First-principles data

Ti2NiAs2 (P63/mmc) / DFT (PBE) / average volume per atom: 15.5 Å3/atom
monoclinic NiFe3O6 (No. 4) / r²SCAN+U / average volume per atom: 10.0 Å3/atom
orthorhombic Co6AlB6 (No. 65) / r2SCAN meta-GGA / formation enthalpy: -0.26 eV atom⁻¹
tetragonal ZrNi4B2 (No. 136) / r2SCAN meta-GGA / D_calc: 7.97 g/cc / decomposition energy ΔE_d (compound minus competing phases): 51 meV per atom / cohesive energy E_c: 5.72 eV atom⁻¹ / DOS(E_F): 0.61 per eV per atom
tetragonal La2O2Se (No. 139) / r²SCAN+rVV10 / net magnetization: 0.00 μ_B/atom
NaSnCl3 (R3c) / r²SCAN+rVV10 / formation enthalpy: -1.56 eV atom⁻¹
monoclinic Li3BN2 (No. 15) / r2SCAN meta-GGA / formation enthalpy: -0.94 eV atom⁻¹; vs experimental value: Li3BN2 (P42/mnm): formation enthalpy = -0.923 eV per atom (give or take 0.029)
zinc-blende CdTe (F-43m) / r2SCAN meta-GGA / calculated minimum direct band gap: 1.16 eV; vs experimental value: band gap = 1.5 eV (zinc blende)
orthorhombic Fe3Al2Si4 (No. 63) / DFT (PBE) / average volume per atom: 12.5 Å3/atom; vs experimental value: volume = 12.81 Å³/atom (293 K, diffraction)
Y2NiRuO6 (P21/c) / r²SCAN+U / average volume per atom: 11.3 Å3/atom
α-MgH2 (P42/mnm) / r²SCANh / formation enthalpy: -0.27 eV atom⁻¹; vs experimental value: formation enthalpy = -75.3 kJ/mol (rutile)
AgPbSF (P63mc) / r²SCAN+rVV10 / formation enthalpy: -1.04 eV atom⁻¹
triclinic KCrO2Cl2 (No. 2) / r2SCAN meta-GGA / D_calc: 2.23 g/cc / cohesive energy E_c: 3.92 eV atom⁻¹
tetragonal Ti5CrSi4 (No. 83), non-spin-polarized / r2SCAN meta-GGA / G: 110 GPa / E: 270 GPa
BaGa2SnSe6 (P1) / r²SCAN+rVV10 / formation enthalpy: -0.99 eV atom⁻¹
Sc3In3Sn4 (Amm2) / r2SCAN meta-GGA / G: 34 GPa / E: 87 GPa
tetragonal Mg3Zr2N3 (No. 139) / DFT-LDA / D_calc: 4.58 g/cc / DOS(E_F): 0.20 per eV per atom
Lu3SnC (Pm-3m) / r2SCAN meta-GGA / net magnetization: 0.00 μ_B/atom
orthorhombic ordered Cd0.5Zn0.5S (No. 33), start: r²SCAN / GW (G₀W₀@r²SCAN) / calculated band gap: 2.99 eV
AgSe2O5 (C2/c) / PBE+D3 / formation enthalpy: -0.60 eV atom⁻¹
monoclinic C2NS2Cl3 (No. 11) / r²SCAN+rVV10 / formation enthalpy: 0.00 eV atom⁻¹
cubic ordered NaBr0.25Cl0.75 (No. 221) / r²SCAN0 / calculated minimum direct band gap: 7.38 eV / D_calc: 2.51 g/cc / decomposition energy ΔE_d (compound minus competing phases): 10 meV per atom
hexagonal Zr5BSb3 (No. 193) / r2SCAN meta-GGA / average volume per atom: 20.1 Å3/atom
hexagonal Gd2NiSiI (No. 186) / r²SCAN+rVV10 / D_calc: 7.43 g/cc / decomposition energy ΔE_d (compound minus competing phases): -96 meV per atom / cohesive energy E_c: 5.02 eV atom⁻¹ / DOS(E_F): 0.10 per eV per atom